Calculated properties

Within HSE06, Ba2FeNbO6 (space group Amm2) (spins alternating (001) planes) is found to have a largest on-site spin moment of 3.969 μB.
Within r2SCAN, AgCr5O8 (space group Pmna) is found to have a largest on-site spin moment of 3.030 μB.
Within vdW-DF, tetragonal BiFeO3 (-0.8% (001) biaxial strain) is found to have a largest on-site spin moment of 3.703 μB. Measurements on unstrained BiFeO3 (R3c) find an ordered moment of 3.8 μB (for Fe, approximate).
Within HSE06, Bi2RuFeO6 (space group C2/m) (under an applied pressure of 3 GPa) is found to have a largest on-site spin moment of 4.211 μB.
Within PBE, EuGa3Al (space group I4mm) is found to have a largest on-site spin moment of 6.553 μB.
RbK2Mn2F7 (space group I4/mmm) (+1.5% biaxial strain in the (001) plane, other dimensions held) was studied in PBE (remark: not the ground state), where its largest on-site spin moment equals 4.147 μB, its strain energy equals 2.388 meV per atom and its average in-plane stress (σxx + σyy)/2 (tensile > 0) equals 1.476 GPa.
Within r2SCAN, a nanosheet of CuCl2 is found to have a largest on-site spin moment of 0.545 μB.
Within r2SCAN, BiMnPbO5 (space group C2/m) is found to have a largest on-site spin moment of 1.740 μB.
TiMoCo (space group Amm2) was studied in PBE, where its largest on-site spin moment equals 0.270 μB.
Within r2SCAN, CaNi3Cr4O12 (space group Im-3) is found to have a largest on-site spin moment of 2.580 μB.
NiI2 (space group C2/m) was studied in r²SCAN+rVV10, where its largest on-site spin moment equals 1.440 μB. As measured, it has an ordered moment of 1.6 μB (for Ni, 4.2 K).
Within PBE+U, Li2MoFe3O8 (space group Cmc21) is found to have a largest on-site spin moment of 4.270 μB.
Ba2FeI6 (space group Fm-3m) was studied in LDA (remark: doubtful), where its largest on-site spin moment equals 3.070 μB.
MnFeBr6 (space group R3) ((0001) biaxial strain, ε∥ = +3.6%, ε⊥ = 0) was studied in rev-vdW-DF2, where its largest on-site spin moment equals 3.599 μB, its strain energy equals 10.65 meV per atom and its average in-plane stress (σxx + σyy)/2 (tensile > 0) equals 1.758 GPa.
Within HSEsol, CdCr2Se4 (space group Fd-3m) (lattice fixed to that of CdCr2S4) is found to have a largest on-site spin moment of 2.804 μB.
Fe2Co4InAl (space group R-3m) was studied in LDA, where its largest on-site spin moment equals 2.862 μB.
CaYVO4 (space group Cmcm) was studied in r2SCAN, where its largest on-site spin moment equals 1.670 μB.
Within PBE+U, VAlO3 (space group R3c) (opposite spins on successive (0001) layers) is found to have a largest on-site spin moment of 1.863 μB and an energy relative to the solution obtained from ferromagnetic initial spins of 22.73 meV per V atom.
Within r2SCAN, Zn2MnO4 (space group P4122) is found to have a largest on-site spin moment of 2.940 μB.
TaMoIn6 (space group P4/mmm) (+0.5% (100) biaxial strain) was studied in PBE, where its largest on-site spin moment equals 0.966 μB, its strain energy equals 0.462 meV per atom and its average in-plane stress (σxx + σyy)/2 (tensile > 0) equals 0.688 GPa.
Within PBE, TiV2AlC2 (space group P63/mmc) is found to have a largest on-site spin moment of 0.000 μB.
Within PBEsol, CuZn2As2O8 (space group P-1) ((010) biaxial strain, ε∥ = +2.25%, ε⊥ = 0) is found to have a largest on-site spin moment of 0.591 μB, a strain energy of 6.596 meV per atom and an average in-plane stress (σxx + σyy)/2 (tensile > 0) of 4.039 GPa.
Within PBE, Sr3FeN3 (space group P63/m) (on the lattice of Ba3FeN3) is found to have a largest on-site spin moment of 1.502 μB.
Within PBEsol, MnZnO2 (space group Pm) (lattice fixed to that of CoZnO2) is found to have a largest on-site spin moment of 4.046 μB.
Tl2MnGeTe4 (space group I-42m) ((001) biaxial strain, ε∥ = +2.4%, ε⊥ = 0) was studied in RPBE, where its largest on-site spin moment equals 4.456 μB.
Sc2CoSiN4 (space group P-6m2) was studied in PBEsol, where its largest on-site spin moment equals 1.081 μB.
Within PBEsol, Ba2TiRuO6 (space group P4/mmm) (-1.5% (001) biaxial strain) (remark: doubtful) is found to have a largest on-site spin moment of 0.023 μB.
GaFe3O6 (space group R3) (lattice fixed to that of InFe3O6) was studied in PBEsol, where its largest on-site spin moment equals 3.789 μB.
Ga2V2O7 (space group Fd-3m) was studied in PBE+U, where its largest on-site spin moment equals 0.950 μB.
Bi2CrO5 (space group Cmc21) was studied in r2SCAN, where its largest on-site spin moment equals 1.940 μB.
spinel MnIn2O4 (-1.5% (001) biaxial strain) was studied in PBE, where its largest on-site spin moment equals 3.972 μB, its strain energy equals 3.285 meV per atom and its average in-plane stress (σxx + σyy)/2 (tensile > 0) equals -2.646 GPa.
Within r2SCAN, FeB2N3 (space group R32) (spin-polarized, FM) is found to have a largest on-site spin moment of 0.670 μB.